DFT results

| Compound | Space group | Case | Functional | Remark | Result | experimental value |
|---|---|---|---|---|---|---|
| Ga3Au3SSe5 | #8 | on the lattice of In3Ga3SSe5 | BEEF-vdW | - | density of states N(E) averaged over approximately E_F ± 0.4 eV 0.320 states/eV per atom | - |
| SrRaSTe | #160 | on the lattice of BaSrSTe | DFT (r2SCAN) | - | lowest zone-center optical phonon frequency (negative if imaginary) 73.65 1/cm; orientationally averaged electronic relative permittivity ε_r,∞ 5.007; static refractive index n(0) averaged over directions 2.238; Δn (n_e − n_o) -0.001 | - |
| CdZn2BeSeTe3 | #6 | - | MS2 | doubtful: it includes the strain energy of another functional's geometry | mixing energy relative to BeZn3SeTe3 and BeCd3SeTe3 in the Amm2 structure 14.53 meV per atom | - |
| ordered ZnSe0.5S0.5 | #115 | 1 + 1 superlattice | r²SCAN+D3(BJ) | - | volume 21 Å3/atom | - |
| Ga3IrLa | #107 | - | AM05 | - | volume 19 Å3/atom | - |
| Al2S3 (aluminium sulfide) | #9 | - | DFT-PBEsol | - | orientationally averaged electronic relative permittivity ε_r,∞ 5.134; static refractive index n(0) averaged over directions 2.266 | - |
| Pd2P4S11O | P2 | - | hybrid DFT (HSE06) | doubtful: the cell and its end members may not have kept one structure | mixing energy relative to PdP2O6 and PdP2S6 in the Pmna structure 16.86 meV per atom | - |
| S (sulphur) | #20 | - | rev-vdW-DF2 | - | volume 24 Å3/atom | S (Fddd): volume = 25.76 Å³/atom (298 K, diffraction) |
| K2SrS2 | #164 | - | RPA@r²SCAN | - | heat of formation -1.7 eV/atom | - |
| Sr2ZnGa3 | Cm | - | DFT-PBEsol | - | density of states N(E) averaged over approximately E_F ± 0.2 eV 0.375 states/eV per atom; Voigt–Reuss–Hill shear modulus 34.85 GPa; aggregate Young's modulus Y (VRH) 83.90 GPa; Drude ħω_p (rms average over x, y and z) 3.394 eV; ρ_0λ averaged over transport directions 24.08 10⁻¹⁶ Ω m²; isotropic Poisson ratio (VRH) 0.204 | - |
| Sn4Pd3 | #12 | - | MACE-MPA-0 (machine-learned potential) | - | Voigt–Reuss–Hill shear modulus 27.61 GPa; aggregate Young's modulus Y (VRH) 74.71 GPa; isotropic Poisson ratio (VRH) 0.353; polycrystalline P-wave velocity 3.699 km s⁻¹; transverse sound velocity v_t of the polycrystalline aggregate 1.763 km s⁻¹; θ_D from the mean sound velocity 213.3 K | - |
| ThK2Br6 | #162 | +2% uniaxial strain along [11-20], other dimensions held | rVV10 | without LO-TO splitting | highest optical phonon frequency at Γ 169 1/cm | - |
| AuTa3 | #123 | - | PET-OMAD-S (machine-learned potential) | - | Voigt–Reuss–Hill shear modulus 55.95 GPa; aggregate Young's modulus Y (VRH) 153.2 GPa; elastic constant C11 236.3 GPa; elastic constant C12 202.1 GPa; elastic constant C13 154.7 GPa; elastic constant C33 264.9 GPa | - |
| InAgPtMg | #216 | on the lattice of MgPtCuIn | hybrid DFT (HSE06) | - | calculated electronic band gap 0.0 eV | - |
| TaNb3Se2 | P4mm | -1.5% biaxial strain in the (001) plane | r²SCAN+D3(BJ) | without LO-TO splitting | highest optical phonon frequency at Γ 254 1/cm | - |
| Sb4GaNAs4 | #82 | - | WC | - | density of states N(E) averaged over approximately E_F ± 0.2 eV 0.159 states/eV per atom | - |
| CrWTa4 | #123 | - | DFT (r2SCAN) | without LO-TO splitting | highest optical phonon frequency at Γ 237 1/cm | - |
| TiHf2S3 | #190 | - | DFT-PBEsol | - | transverse sound velocity v_t of the polycrystalline aggregate 3.434 km s⁻¹; θ_D from the mean sound velocity 450.1 K | - |
| ZnSn2PbS4 | #8 | - | DFT (r2SCAN) | - | lattice parameter a 15.51 Å; unit-cell parameter b 3.971 Å; unit cell dimension c 6.898 Å; ρ 5.161 g/cc; ⟨d_NN⟩ 2.483 Å; conventional-cell β 104.7 degrees | - |
| IrTiSi | #62 | - | DFT (LDA) | - | volume 14 Å3/atom | - |
| K3H2Br | P-3m1 | - | DFT (LDA) | - | bulk modulus K 17 GPa | - |
| GaAlN2 | I-42d | -2.25% biaxial strain in the (001) plane | PET-OMat-S (machine-learned potential) | - | volume 11 Å3/atom | - |
| Pt2Nb | #71 | on the lattice of NbCo2 | PET-OMat-S (machine-learned potential) | - | lowest zone-center optical phonon frequency (negative if imaginary) 166.8 1/cm | - |
| HfMnN2 | #156 | on the lattice of ZnHfN2 | DFT (r2SCAN) | - | net spin moment 1.2 μ_B/atom | - |